With r²SCAN+rVV10, we obtain for a neutral Co-on-Mn antisite in a sheet of Mn2CoO6 (27-atom cell) (remark: not the ground state) a calculated largest Eg near the Fermi energy of 0.730 eV and a calculated E_LUMO − E_HOMO of 0.730 eV.

With HSE06, we obtain for MgZn3S2Te2 (Pm, #6) a calculated largest Eg near the Fermi energy of 1.661 eV and a calculated E_LUMO − E_HOMO of 1.661 eV.

With r²SCAN, we obtain for neutral interstitial H in LiMnSb (P4/nmm, #129) (supercell of 24 atoms) a calculated largest Eg near the Fermi energy of 0.335 eV and a calculated E_LUMO − E_HOMO of 0.335 eV.

With WC, we obtain for BaSr5TiO8 (P4/mmm, #123) (middle dopant pair) a calculated largest Eg near the Fermi energy of 2.777 eV and a calculated E_LUMO − E_HOMO of 2.777 eV.

Calculations on y-yttrium disilicate with SOGGA11-X yield a calculated largest Eg near the Fermi energy of 9.081 eV and a calculated E_LUMO − E_HOMO of 9.081 eV.

Calculations on a neutral O interstitial in potassium silver carbonate (Pcca, #54) (supercell of 24 atoms) with r²SCANh yield a calculated largest Eg near the Fermi energy of 1.377 eV, a calculated E_LUMO − E_HOMO of 1.002 eV, a total spin moment ms of the cell of 2 μB and a highest spin moment of any atom of 0.804 μB.

Calculations on a Ge-on-Bi substitution in Sr2ZnPBi (P-1, #2) (1 out of 6) with r²SCAN yield a calculated largest Eg near the Fermi energy of 0.465 eV and a calculated E_LUMO − E_HOMO of 0.000 eV.

With HSE06, we obtain for a P-on-Zn substitution (4-fold site) in tetragonal zinc orthotitanate (1 out of 8) a calculated largest Eg near the Fermi energy of 1.486 eV, a calculated E_LUMO − E_HOMO of 1.486 eV, a total spin moment ms of the cell of 1 μB and a highest spin moment of any atom of 0.363 μB. As measured, undoped Zn2TiO4 (cubic inverse spinel, Fd-3m) has an optical gap of 3.56 eV (direct Tauc plot, phase assigned within multiphase powder, diffuse reflectance Tauc plot).

With HSE06, we obtain for Hf substituting for Ga in α-AgGaO2 (R-3m) (1 in 7) a calculated largest Eg near the Fermi energy of 1.819 eV and a calculated E_LUMO − E_HOMO of 0.000 eV. When undoped AgGaO2 (3-layer polytype, R-3m) is measured, the band gap is 2.5 eV (powder, diffuse reflectance).

Calculations on a neutral Sb-on-As antisite defect (site 2 of 3) in Al7As3Sb4 (R3m, #160) (supercell of 42 atoms) with r²SCAN yield a calculated largest Eg near the Fermi energy of 0.880 eV and a calculated E_LUMO − E_HOMO of 0.880 eV.

Calculations on lithium chloride (F-43m, #216) with N12-SX yield a calculated largest Eg near the Fermi energy of 7.492 eV and a calculated E_LUMO − E_HOMO of 7.492 eV. As measured, LiCl (phase not stated) has a band gap of 9.4 eV (minimum gap).

With HSE06, we obtain for a S-on-Br substitution in Fr2LaAgBr6 (Fm-3m, #225) (1 out of 18) (remark: doubtful: a hybrid seldom loses a moment, so this one has probably kept a false state from its start) a calculated largest Eg near the Fermi energy of 4.010 eV, a calculated E_LUMO − E_HOMO of 0.000 eV, a total spin moment ms of the cell of 0.000 μB and a highest spin moment of any atom of 0.000 μB.

Calculations on Ga2Se2Te (I41md, #109) with HSE06 yield a calculated largest Eg near the Fermi energy of 2.655 eV and a calculated E_LUMO − E_HOMO of 2.655 eV.

Calculations on a Se-on-Ni substitution in wolframite-type nickel molybdate (P2/c, #13) (1 out of 4) with HSE06 (remark: not the ground state; doubtful) yield a calculated largest Eg near the Fermi energy of 1.419 eV. In experiments on undoped NiMoO4 (P2/c), the band gap is 1.7 eV (polycrystal, 295 K, optical reflectance edge).

With HSE12, we obtain for a neutral vacant Ga site (site 7 of 7) in Ga7P4As2Sb (Cm, #8) (supercell of 42 atoms) (remark: doubtful: the moment doesn't fit the electron count, so bands are partly filled on this k-mesh) a calculated largest Eg near the Fermi energy of 0.531 eV, a calculated E_LUMO − E_HOMO of 0.000 eV, a total spin moment ms of the cell of 1.5 μB and a highest spin moment of any atom of 0.332 μB.

Calculations on BeCu2SnTe4 (I-4, #82) with PBE0 yield a calculated largest Eg near the Fermi energy of 1.563 eV and a calculated E_LUMO − E_HOMO of 1.563 eV.

Calculations on ordered In0.8Ga0.2P (I-4, #82) with PBE0 yield a calculated largest Eg near the Fermi energy of 2.186 eV and a calculated E_LUMO − E_HOMO of 2.186 eV. As measured, In0.8Ga0.2P (alloy, F-43m) has a band gap of 1.54 eV (single crystal, 300 K, direct, absorption).

With r²SCAN, we obtain for a neutral P-on-As antisite defect (next to 3 Al and 1 In) in In3AlP3As (R3m, #160) (supercell of 48 atoms) a calculated largest Eg near the Fermi energy of 1.068 eV and a calculated E_LUMO − E_HOMO of 1.068 eV.

Calculations on a Ge-on-P substitution in NaScP2S6 (Fdd2, #43) (doped with 25% germanium) with SCAN0 (remark: doubtful: a missing or small moment may come from starting with too little spin, or none) yield a calculated largest Eg near the Fermi energy of 3.330 eV, a calculated E_LUMO − E_HOMO of 0.000 eV, a total spin moment ms of the cell of 0.000 μB and a highest spin moment of any atom of 0.000 μB.

With r²SCAN0, we obtain for Se substituting for N in CuBC4N4 (P-43m) (1 in 16) (remark: doubtful: the run may have ended in a false, metastable or unconverged electronic or spin state) a calculated largest Eg near the Fermi energy of 2.493 eV and a calculated E_LUMO − E_HOMO of 0.000 eV.

Calculations on a Bi-on-Cd substitution in stannite Cu2CdSiTe4 (I-42m, #121) (1 out of 4) with HSE06 yield a calculated largest Eg near the Fermi energy of 0.210 eV and a calculated E_LUMO − E_HOMO of 0.000 eV.

Calculations on Hf2TiGeO8 (Pmmm, #47) with RS-DDH yield a calculated largest Eg near the Fermi energy of 3.812 eV and a calculated E_LUMO − E_HOMO of 3.812 eV.

Calculations on a neutral vacant Li site in NaLiBe2P2 (P-3m1, #164) (supercell of 54 atoms) with PBEsol+D3(BJ) yield a calculated largest Eg near the Fermi energy of 1.476 eV and a calculated E_LUMO − E_HOMO of 0.000 eV.

With GGA-PBEsol, we obtain for a neutral Al vacancy (site 1 of 2) in Al4ZrTiO10 (Amm2) (48-atom cell) (remark: doubtful) a calculated largest Eg near the Fermi energy of 2.955 eV.

Calculations on a neutral vacant Sr site in strontium orthogermanate (I4/mmm, #139) (supercell of 35 atoms) with GGA-PBEsol yield a calculated largest Eg near the Fermi energy of 2.901 eV and a calculated E_LUMO − E_HOMO of 0.000 eV.

With BLYP, we obtain for Sb substituting for Zn (next to 3 S and 1 Te) in Zn4SSeTe2 (R3m) (1 in 16) (remark: doubtful: the moment doesn't fit the electron count, so bands are partly filled on this k-mesh) a calculated largest Eg near the Fermi energy of 0.413 eV and a calculated E_LUMO − E_HOMO of 0.000 eV.

Calculations on a neutral vacant Ra site in Ra2FeTaO6 (Fm-3m, #225) (supercell of 40 atoms) with HSE06 (remark: not the ground state) yield a calculated largest Eg near the Fermi energy of 2.583 eV, a calculated E_LUMO − E_HOMO of 0.000 eV, a total spin moment ms of the cell of 18 μB and a highest spin moment of any atom of 4.041 μB.

Calculations on a Se-on-Cl substitution in NaO2Cl (C2/c, #15) (1 out of 6) with HSE06 yield a calculated largest Eg near the Fermi energy of 2.385 eV, a calculated E_LUMO − E_HOMO of 2.385 eV, a total spin moment ms of the cell of 1 μB and a highest spin moment of any atom of 0.166 μB.

Calculations on AgCrTiS4 (P2) with HSE06 yield a calculated largest Eg near the Fermi energy of 1.068 eV, a calculated E_LUMO − E_HOMO of 1.068 eV and a highest spin moment of any atom of 2.934 μB.

With HSE06, we obtain for F substituting for O in MoO2 (Fm-3m) (1 in 32) a calculated largest Eg near the Fermi energy of 2.342 eV, a calculated E_LUMO − E_HOMO of 0.000 eV, a total spin moment ms of the cell of 31 μB and a highest spin moment of any atom of 1.790 μB.

With r²SCAN, we obtain for LaCuSe2 (P21/c, #14) a calculated largest Eg near the Fermi energy of 1.201 eV and a calculated E_LUMO − E_HOMO of 1.201 eV.

With mTASK, we obtain for Li3PS4 (Pmn21) a calculated largest Eg near the Fermi energy of 4.617 eV and a calculated E_LUMO − E_HOMO of 4.617 eV.